Computed values

## LaYRe2CSi2 (space group Cm)
PET-OMat-S (machine-learned potential) results
cell volume per atom: 18 Å3/atom

## ordered BeZnS0.5Te1.5 (space group Pmm2)
HSE results
cell volume per atom: 23 Å3/atom

## Li3VO4 (trilithium vanadate) (space group I-42m)
r2SCAN-L results
cell volume per atom: 10 Å3/atom
experiment: Li3VO4 (Pmn21): volume 10.65 Å³/atom (diffraction)

## TiZn2Al5 (space group C2/m), +2% biaxial strain in the (010) plane
r²SCAN results
d_max from Al to its first coordination shell: 3.143 Å
out-of-plane strain normal to (010): -1.162 %

## La2ZnPtO6 (space group R-3)
GGA-PBEsol results
polycrystalline transverse sound velocity: 2.479 km s⁻¹
θD from the mean sound velocity: 359.7 K

## C15Bi2O15W3 (space group P-1)
DD-PBE0+SOC results
theoretical direct band gap: 2.975 eV

## TaRuAgO6 (space group P312)
optB88-vdW results
electronic density of states near the Fermi level (within about 0.2 eV): 0.512 states/eV per atom
spin polarization ratio near the Fermi energy: 10.26 %
largest atomic spin magnetic moment: 0.945 Bohr magnetons

## CrTe5 (space group Cmmm)
GGA-PBEsol results
magnetization M: 0.6 μB/atom

## Pt7In3 (space group C2/m), [010] axis strained uniaxially by +1.6%
SevenNet-0 (machine-learned potential) results
cell volume per atom: 17 Å3/atom

## BaTiSe3 (barium titanium selenide) (space group P3m1)
GGA-PBEsol results
frequency of the lowest Γ-point optical mode (negative values denote imaginary frequencies): 77.86 cm^-1

## TiCu2 (space group Cmcm)
vdW-DF3-opt1 results
electronic density of states near the Fermi level (within about 0.2 eV): 0.566 states/eV per atom

## YInHf2O7 (space group Imma)
GGA-PBEsol results
remark: without LO-TO splitting
highest phonon wavenumber at q = 0 (without LO–TO splitting): 791 cm^-1